HSE06 gives Al12NbTi3 (space group No. 229) (remark: doubtful: it includes the strain energy of another functional's geometry) a formation energy per atom of -0.39 eV/atom.
SCAN gives cubic LaTiO3 (space group Pm-3m) a formation energy per atom of -3.56 eV/atom.
PET-OMAD-S (machine-learned potential) predicts that Ga4LiNa3C4 (space group No. 187) has a formation energy per atom of 0.35 eV/atom.
LDA gives HgAg2GeS2Se2 (space group No. 42) (remark: doubtful: it includes the strain energy of another functional's geometry) a formation energy per atom of -0.18 eV/atom.
r2SCAN gives ZnCu2La2 (space group No. 71) a formation energy per atom of -0.22 eV/atom.
PBEsol predicts that CoAg2Sr2O2Se2 (space group No. 139) has a formation energy per atom of -1.30 eV/atom.
r²SCAN+SOC predicts that GaV2C (space group No. 194) has a formation energy per atom of -0.62 eV/atom.
PBEsol gives Al2Co2Si (space group No. 164) a formation energy per atom of -0.59 eV/atom.
r2SCAN predicts that Al5Cu3 (space group No. 12) has a formation energy per atom of -0.11 eV/atom.
MACE-MPA-0 (machine-learned potential) gives Re2Pt2Se5Te3 (space group No. 156) (remark: doubtful: it includes the strain energy of another functional's geometry) a formation energy per atom of 0.03 eV/atom.
LAK gives Sr2TiMoO6 (space group Fm-3m) a formation energy per atom of -3.08 eV/atom.
mBEEF gives Co2AlTi (space group No. 123) a formation energy per atom of -0.65 eV/atom. Measurements on Co2AlTi (Fm-3m) find a formation enthalpy of -220 kJ/mol (powder, 298 K, high-temperature direct synthesis calorimetry).